DFT results

When full-Heusler ScPd<sub>2</sub>Sn (uniaxial ε_[001] = +3%, ε<sub>⊥</sub> = 0) is calculated with GGA-PBEsol, the resistivity from phonons at 300 K (in the basal plane) is 63.81 μΩ cm, the resistivity from phonons at 300 K (along c) is 59.53 μΩ cm, the electron-phonon coupling constant λ is 0.916 and the electrons' mean free path at 300 K is 2.897 nm. In the lab, unstrained ScPd2Sn (Fm-3m) shows an electron–phonon coupling constant of 0.52 (polycrystal, by McMillan's formula, inverted McMillan formula from Tc and the Debye temperature). In the lab, unstrained ScPd2Sn (Fm-3m) shows a resistivity of 86.38 μΩ cm (polycrystal, 300 K, ac van der Pauw four-probe).

When Ti<sub>2</sub>Hf<sub>3</sub>WC<sub>3</sub> in P3m1 is calculated with PET-OMAD-S (machine-learned potential), the lowest optical phonon at the zone centre (negative if imaginary) is 34.28 cm⁻¹.

We ran GGA-PBEsol on Al2CTe in I-42d and found that its hole mass (harmonic mean over directions) is 0.407 m_e, its shear modulus (Hill average) is 52.36 GPa, its Young's modulus (Hill average) is 132.5 GPa, its elastic constant C11 is 152.3 GPa and its elastic constant C12 is 55.37 GPa.

When Mg<sub>3</sub>Sc<sub>4</sub>Ti in P4/mmm is calculated with r2SCAN+rVV10+SOC, the density of states within about 0.2 eV of the Fermi level is 0.901 states/eV per atom.

We ran SOGGA on RbMgAuS<sub>2</sub> in Cmme and found that its energy of formation is -0.97 eV per atom.

We ran PET-OMAD-S (machine-learned potential) on ScTi2Nb3Mo3Ga3 in Cmm2 and found that its volume is 16.2 Å³ per atom.

When Mg3BAsO3 in P63/mmc is calculated with SOGGA, the mean electron mass is 0.10 electron masses.

When Mg<sub>2</sub>In<sub>2</sub>S<sub>2</sub>Se<sub>3</sub> in P-3m1 is calculated with r2SCAN+D3(BJ), the volume is 24.2 Å³ per atom.

When ordered Cd<sub>0.5</sub>Hg<sub>0.5</sub>Se<sub>0.25</sub>S<sub>0.75</sub> in C2 is calculated with HISS, the volume is 26.0 Å³ per atom.

When quaternary Heusler CrFeCoGa is calculated with GGA-PBEsol, the lowest optical phonon at the zone centre (negative if imaginary) is 222.9 cm⁻¹.

When HgNi in Pm-3m ((001)-plane biaxial strain: -0.75%) is calculated with r²SCAN, the theoretical band gap is 0.00 eV.

We ran DD-RSH-CAM on ScAl<sub>5</sub>N<sub>6</sub> in P31m and found that its theoretical smallest direct gap is 5.948 eV.

We ran PET-MAD-S 1.6 (machine-learned potential) on ordered Mg<sub>0.2</sub>Zn<sub>0.8</sub>Te<sub>0.8</sub>S<sub>0.2</sub> in I-4 and found that its bulk modulus is 48 GPa.

We ran PBEsol0 on ordered Zn<sub>0.25</sub>Cd<sub>0.75</sub>Te<sub>0.75</sub>Se<sub>0.25</sub> in R3m and found that its theoretical band gap is 2.00 eV.

When ordered Mg<sub>0.25</sub>Cd<sub>0.25</sub>Zn<sub>0.5</sub>Te in R3m is calculated with r²SCAN, the static permittivity is 9.9.

When bismuth oxytelluride in I4/mmm (+1.6% biaxial (110) strain at constant perpendicular cell length) is calculated with MACE-MPA-0 (machine-learned potential), the energy relative to the unstrained cell is 6.171 meV/atom and the mean in-plane stress, positive in tension is 2.847 GPa.

When YRhC2 in Amm2 is calculated with GGA-PBEsol, the energy of formation is -0.38 eV per atom.

We ran GGA-PBEsol on In<sub>6</sub>Al<sub>2</sub>O in Fm-3m and found that its energy of formation is -0.03 eV per atom.

When K<sub>2</sub>CdGeO<sub>4</sub> in I-4 is calculated with r²SCAN, the energy of formation is -1.76 eV per atom.

We ran r²SCAN on BaZn<sub>2</sub>InSn in I-4m2 and found that its energy of formation is -0.43 eV per atom.

When Zn<sub>2</sub>Al in Cmmm is calculated with HISS, the density of states within about 0.2 eV of the Fermi level is 0.240 states/eV per atom.

We ran HISS on Mg<sub>3</sub>Zr<sub>2</sub>TiPd<sub>6</sub> in Immm (remark: doubtful: it includes the strain energy of another functional's geometry) and found that its energy of mixing from MgZrPd2 and MgTiPd2 in the Fm-3m structure is 2.164 meV/atom.

When ZrV<sub>4</sub>W in F-43m (at 6 GPa) is calculated with GGA-PBEsol, the volume is 14.4 Å³ per atom.

We ran GGA-PBEsol on AlP in P42/mnm and found that its volume is 21.4 Å³ per atom.